Formula & Symmetry & Case & experiment & Theory & Remark & Result \\
\hline
CaZnSn2 & P4/mmm, No. 123 & - & - & PET-OMat-S (machine-learned potential) & without LO-TO splitting & highest optical phonon frequency at Γ 204 cm-1 \\
B3AlP2Sb2 & Amm2, No. 38 & - & - & DFT-r2SCAN & - & lattice parameter a 3.487 Å; cell parameter along the b axis 7.385 Å; c-axis lattice parameter 10.50 Å; mass density 4.479 g/cc; mean nearest-neighbour (NN) spacing 2.132 Å; shortest Al nearest-neighbour distance 2.301 Å \\
Mn3Co4 & R-3m, No. 166 & - & - & PET-OMat-S (machine-learned potential) & - & softest optical mode frequency at q = 0 (negative if unstable) 83.12 cm-1 \\
tantala (Ta2O5) & Cmmm, No. 65 & +0.5% (100) biaxial strain & unstrained Ta2O5 (Pmmm): volume 12.73 Å³/atom (diffraction) & DFT-PBE & - & mean atomic volume 14.1 Å3/atom \\
SbFeO3 & R3c, No. 161 & -0.5% (0001) biaxial strain & - & revTPSS & - & magnetic moment per atom 0.00 Bohr magnetons per atom \\
Zr4Al3 & P6/mmm & +1.2% biaxial strain in the (0001) plane & - & DFT-PBEsol & - & near-Fermi-level density of states (DOS, window half-width ≈ 0.2 eV) 0.512 states/eV per atom; E_strained − E_unstrained 4.261 meV atom⁻¹; mean in-plane normal stress in the tension-positive convention 2.845 GPa \\
Pd5GaAs & P4/mmm, No. 123 & uniaxial strain ε = -0.5% along [110] & - & DFT-PBEsol & - & mean atomic volume 15.1 Å3/atom \\
Mn2SeTe & P2/m & +3% uniaxial strain along [001] & - & DFT-PBE & - & magnetic moment per atom 0.00 Bohr magnetons per atom \\
Ge3Si & C2/m & +3% uniaxial strain along [001], other dimensions held & - & GFN1-xTB (tight binding) & - & E_strained − E_unstrained 7.844 meV atom⁻¹; uniaxial stress (tension positive) 3.382 GPa \\
WSSe & P-6m2 & - & - & PBE+D3(BJ) & - & mean atomic volume 18.6 Å3/atom \\
AlGa2N3 & Cm & - & - & DFT-PBEsol & - & mass density 5.214 g/cc; mean nearest-neighbour (NN) spacing 1.916 Å; lattice parameter a 11.62 Å; cell parameter along the b axis 3.158 Å; c-axis lattice parameter 7.494 Å; β (conventional cell) 105.1 degrees \\
Mg2PBr & P3m1, No. 156 & -3.6% (0001) biaxial strain & - & PBEsol+D3(BJ) & - & theoretical smallest direct gap 1.406 eV \\